First-principles data

[r2SCAN] Ag5PS4Cl2 [Amm2]: average volume per atom = 21.6 A^3/atom; vs measured: volume 21.53 Å³/atom (diffraction)
[HSE06] cubic CaZnSi [F-43m]: total magnetic moment per atom = 0.00 Bohr magnetons per atom
[PBE] rhombohedral Ba2GaH6(BH4) [R3m]: average volume per atom = 11.3 A^3/atom
[HSE06] orthorhombic LiGa(CN2)2 [C222]: calculated direct band gap = 5.32 eV